According to DFT-r2SCAN, CaMgMo2N6 (P1) (-2% biaxial strain in the (010) plane) has a calculated band gap of 0.41 eV. At the Stillinger-Weber (force field) level, Cd5ZnS3Se3 (P3m1) shows a bulk modulus of 61 GPa. At the DFT-PBEsol level, FeCoNi3 (R3m) (at 4 GPa) shows a net magnetic moment of 1.18 μB per atom. According to DFT-PBEsol, HfFe2Pd9 (P4/mmm) (-1% biaxial strain in the (110) plane) has a volume of 14.4 Å³ per atom. According to DFT-PBEsol, Ga2Al4N3P3 (Cm) has a calculated smallest direct gap of 0.318 eV. According to DFT-PBEsol, Sc6CuAuAl4 (I4/mmm) has a bulk modulus of 89 GPa. According to DFT-HSE06, Mn2Fe3Al4 (P-3m1) (remark: doubtful) has a density of states within about 0.2 eV of the Fermi level of 0.196 states/eV per atom, a spin polarisation near the Fermi level of 18.24 % and a largest spin moment on one atom of 3.490 μB. According to DFT-PBEsol, Cu5Li4 (I4/mmm) has a calculated band gap of 0.00 eV. According to DFT-r2SCAN, MgTiO3 (I4/m) has a hole mass (harmonic mean over directions) of 3.486 m_e. At the DFT-PBEsol level, Cs4CrSe4 (I-42m) shows a volume of 39.1 Å³ per atom. At the mBJ level, BaSr2Ti3O9 (P-3m1) (+1.6% uniaxial strain along [11-20]) shows a calculated smallest direct gap of 2.909 eV. According to DFT-PBEsol, BaTiSe3 (P4mm) has a density of states within about 0.2 eV of the Fermi level of 0.285 states/eV per atom. According to DFT-PBEsol, Fe4Co8In3Ga (Pm-3m) has a lattice constant a of 5.816 Å, a density of 9.359 g/cm³ and a mean distance to the nearest neighbour of 2.478 Å. According to DFT-HSE06, Mg2ZnHgSe4 (Cm) (+1% uniaxial strain along [100]) has a calculated band gap of 1.94 eV. At the DFT-HSE06 level, NiSeO3 (Pnma) (-1.5% biaxial strain in the (001) plane) (remark: not the ground state) shows a hole mass (harmonic mean over directions) of 2.580 m_e, a largest spin moment on one atom of 1.765 μB, an energy relative to the unstrained cell of 2.817 meV/atom and a mean in-plane stress, positive in tension of -2.790 GPa. Experimentally, unstrained NiSeO3 (perovskite, Pnma) has an ordered moment of 2.11 μB (for Ni, 2.3 K, neutron powder diffraction). At the DFT-r2SCAN level, Cd3Be2STe4 (Cm) (+4.5% shear strain between [010] and [100]) shows a hole mass (harmonic mean over directions) of 0.320 m_e, an energy relative to the unstrained cell of 2.872 meV/atom and a shear stress of 0.740 GPa. According to DFT-PBEsol, ZrWO4 (I41/amd) has a density of states within about 0.4 eV of the Fermi level of 0.662 states/eV per atom, a shear modulus (Hill average) of 97.27 GPa, a Young's modulus (Hill average) of 262.2 GPa, a Poisson's ratio (Hill average) of 0.348, a longitudinal speed of sound in a polycrystal of 6.753 km/s and a transverse speed of sound in a polycrystal of 3.262 km/s. According to DFT-PBEsol, FeCo2Pt4Ni (P2/m) (+0.5% biaxial strain in the (100) plane) has a volume of 13.1 Å³ per atom. According to N12, Ba2CuAgSb2 (P-6m2) (+2% uniaxial strain along [11-20]) has a volume of 29.7 Å³ per atom. According to DFT-r2SCAN, Mo5Cr (C2/m) (-1% uniaxial strain along [010]) has a longest distance from Cr to its first shell of neighbours of 2.664 Å and a mean transverse strain of 0.251 %. According to HSEsol, ordered In0.8Al0.2P0.8Sb0.2 (Imm2) (at 4 GPa) (remark: doubtful) has an extinction coefficient at 589 nm of 0.197 and a refractive index at 193 nm of 1.472. At the PET-OMat-S (machine-learned potential) level, ordered Ni3Zn0.5Cd0.5 (P-6m2) shows a volume of 12.2 Å³ per atom. At the DFT-PBEsol level, Fe3Pd2Ni (Imma) shows a longest distance from Fe to its first shell of neighbours of 2.739 Å. At the ωB97X level, Ca6NAsBi2 (Fm-3m) shows a calculated smallest direct gap of 4.233 eV. At the LAK level, In2B2Al3As7 (R3m) (-3% biaxial strain in the (0001) plane) shows a reflectance at 589 nm of 30.23 %, a refractive index at 589 nm of 3.413, an extinction coefficient at 589 nm of 0.304, a refractive index at 193 nm of 1.547 and an extinction coefficient at 193 nm of 2.781. At the DFT-r2SCAN level, FeNiAl2 (P4/mmm) shows a formation energy of -0.43 eV per atom. When AlFe0.5Ni0.5 (alloy, Pm-3m) is measured, the formation enthalpy is -89 kJ/mol (high-temperature direct synthesis calorimetry). At the DFT-HSE06 level, Sn4Si7C (P3m1) shows a density of states within about 0.4 eV of the Fermi level of 0.075 states/eV per atom. At the DFT-PBEsol level, SnB2ZrO6 (R-3) (on the lattice of SnB2TiO6) shows a calculated smallest direct gap of 2.766 eV. At the rev-vdW-DF2 level, Zr2Sn3Se10 (C2/m) shows a formation energy of -0.73 eV per atom. At the DFT-PBEsol level, Mg2Ru2Ga3 (C2/m) shows a volume of 16.3 Å³ per atom. According to MACE-MPA-0 (machine-learned potential), Al4PBiSb2 (I-42m) has a bulk modulus of 57 GPa. At the N12 level, InNi7O12 (Im-3) shows a net magnetic moment of 0.00 μB per atom.